First-principles data

In the lab, PtGe (Pnma) shows a formation enthalpy of -91 kJ/mol (by direct synthesis calorimetry). When PtGe (space group P4/nmm) is calculated with PBEsol, the energy of formation is -0.43 eV per atom. When Li3Lu2ScSe6 (space group P-31m) is calculated with PBEsol, the energy of formation is -1.63 eV per atom. We ran r2SCAN+rVV10 on AlB3P3As (space group Pm) (remark: doubtful: it includes the strain energy of another functional's geometry) and found that its energy of formation is -0.22 eV per atom. When TaNb2W3C3 (space group P3m1) is calculated with PBEsol, the energy of formation is -0.36 eV per atom. We ran r2SCAN+rVV10 on AlNi4Sb (space group F-43m) and found that its energy of formation is -0.06 eV per atom. Experiment gives CdSnP2 (I-42d) a formation enthalpy of -89.8 kJ/mol. When CdSnP2 chalcopyrite is calculated with PBEsol, the energy of formation is -0.09 eV per atom. When Hg6S2Te3Se (space group P1) is calculated with HSE06, the energy of formation is -0.24 eV per atom. We ran PET-OMAD-S (machine-learned potential) on Mg3GeC2N6 (space group C2/m) and found that its energy of formation is -0.43 eV per atom. We ran LDA on Pb2ZnSSe2 (space group Imm2) and found that its energy of formation is -0.47 eV per atom. We ran PBEsol on AuVS2 (space group R-3m) and found that its energy of formation is -0.72 eV per atom. When PdAlF6 (space group C2/m) is calculated with rVV10, the energy of formation is -2.38 eV per atom. When Pd2CuAl (space group Cmmm) is calculated with HSE06 (remark: doubtful: it includes the strain energy of another functional's geometry), the energy of formation is -0.74 eV per atom. When Au4Se4Br3F (space group P1) is calculated with PET-MAD-S 1.6 (machine-learned potential), the energy of formation is -0.33 eV per atom. When Ru2ZnAl3 (space group Cmmm) is calculated with SevenNet-l3i5 (machine-learned potential), the energy of formation is -0.61 eV per atom. When MoVN2 (space group P-6) is calculated with LDA (remark: doubtful: it includes the strain energy of another functional's geometry), the energy of formation is -1.43 eV per atom. When TaB4 (space group P6_3/mmc) is calculated with r2SCAN, the energy of formation is -0.25 eV per atom.